{"formula": "Sb2SeTe2", "case": "freestanding sheet, +2.25% biaxial strain in its plane", "xc": "DFT-PBEsol", "computed band gap Eg [eV]": 0.60}
{"formula": "TaMo2Cu2Al6", "sg": "Cm", "case": "-1.6% biaxial strain in the (001) plane", "xc": "DFT-PBE", "computed band gap Eg [eV]": 0.00}
{"formula": "14H-carborundum", "xc": "GLLB-SC", "computed band gap Eg [eV]": 3.10, "measured": "SiC (8-layer polytype, P63mc): band gap 2.8 eV (optical)"}
{"formula": "wurtzite ZnO", "sg": "P63mc", "case": "+1.5% uniaxial strain along [11-20], other dimensions held", "xc": "LDA (VWN)", "computed band gap Eg [eV]": 0.72, "measured": "unstrained ZnO (hexagonal, P63mc): band gap 3.3 eV"}
{"formula": "MgTaNbO6", "sg": "P-421m", "case": "-3.6% biaxial strain in the (001) plane", "xc": "DFT-PBEsol", "computed band gap Eg [eV]": 2.63}
{"formula": "AlIn3As4", "sg": "P-43m", "xc": "DFT-HSE06", "computed band gap Eg [eV]": 1.10}
{"formula": "ZrCrN2", "sg": "P4/mmm", "case": "on the lattice of ZrTiN2", "xc": "DFT-r2SCAN", "computed band gap Eg [eV]": 0.00}
{"formula": "lutetium orthotantalate", "sg": "P-4m2", "case": "on the lattice of ScTaO4", "xc": "RPBE", "computed band gap Eg [eV]": 1.99}
{"formula": "Mg2STe", "sg": "P3m1", "case": "+1% biaxial strain in the (0001) plane", "xc": "HSEsol", "computed band gap Eg [eV]": 2.43}
{"formula": "In4Te2SeS", "case": "freestanding sheet", "xc": "PBE0@PBE", "computed band gap Eg [eV]": 2.34}
{"formula": "DyYV2O8", "sg": "I-4", "case": "on the lattice of YInV2O8", "xc": "r2SCAN0", "computed band gap Eg [eV]": 5.05}
{"formula": "Sn3Bi2", "sg": "Pn-3m", "case": "on the lattice of Hg3Bi2", "xc": "DFT-PBE", "computed band gap Eg [eV]": 0.00}
{"formula": "wurtzite indium monoantimonide", "case": "at 3 GPa", "xc": "WC", "computed band gap Eg [eV]": 0.00, "measured": "InSb (cubic, F-43m) at ambient pressure: band gap 0.18 eV (300 K)"}
{"formula": "TiNbAlC", "sg": "P-3m1", "xc": "LAK", "computed band gap Eg [eV]": 0.00}
{"formula": "NaAuF4", "sg": "I4/mcm", "case": "+2% biaxial strain in the (110) plane, other dimensions held", "xc": "PBE0@PBE", "computed band gap Eg [eV]": 4.90}
{"formula": "BiAlO3", "sg": "R3m", "case": "+2.4% biaxial strain in the (0001) plane, other dimensions held", "xc": "HSE06@PBE", "computed band gap Eg [eV]": 4.09}